DFT results

PBE run on In5CoCe (P4/mmm) finished: cell volume per atom = 23 Å³/atom; vs observed: volume = 22.80 Å³/atom (diffraction)
r2SCAN+rVV10 run on Cu2CdSiS4 (I-42m) finished: cell volume per atom = 19 Å³/atom; vs observed: Cu2CdSiS4 (Pmn21): volume = 19.24 Å³/atom (diffraction)
r2SCAN+D4 run on C2H5O3Br (P1), NM calculation finished: cell volume per atom = 11 Å³/atom
r2SCAN run on Mg2CaF6 (P6_3/mcm) finished: cell volume per atom = 13 Å³/atom
r2SCAN+U run on CuCoO5As (C2/c) finished: cell volume per atom = 12 Å³/atom
r2SCAN run on Na7O2I3 (I4/mmm) finished: cell volume per atom = 23 Å³/atom
r2SCAN run on ReFeMn2O6 (P2_1/c) finished: cell volume per atom = 10 Å³/atom
r2SCAN+rVV10 run on BiTlCs2Br6 (P-3m1) finished: cell volume per atom = 42 Å³/atom
PBE run on Al2NiLu (Cmcm) finished: cell volume per atom = 17 Å³/atom
HSE06+D3 run on NHCl4 (P-1) finished: cell volume per atom = 22 Å³/atom
PBE run on full-Heusler GaMnCo2 finished: cell volume per atom = 12 Å³/atom
PBE0 run on InNaRb2F6 (P-3m1) finished: cell volume per atom = 20 Å³/atom
r2SCAN run on WTaU2N6 (P-1) finished: cell volume per atom = 12 Å³/atom
r2SCAN+rVV10 run on GaHCl2 (P-1) finished: cell volume per atom = 22 Å³/atom; vs observed: GaHCl2 (C2/c): volume = 22.85 Å³/atom (143 K, diffraction)
r2SCAN+U run on MoGaF4 (I4_1md) finished: cell volume per atom = 16 Å³/atom
r2SCAN+rVV10 run on sodium nickel oxide (Pmmn) finished: cell volume per atom = 10 Å³/atom; vs observed: NaNiO2 (C2/m): volume = 9.98 Å³/atom (diffraction)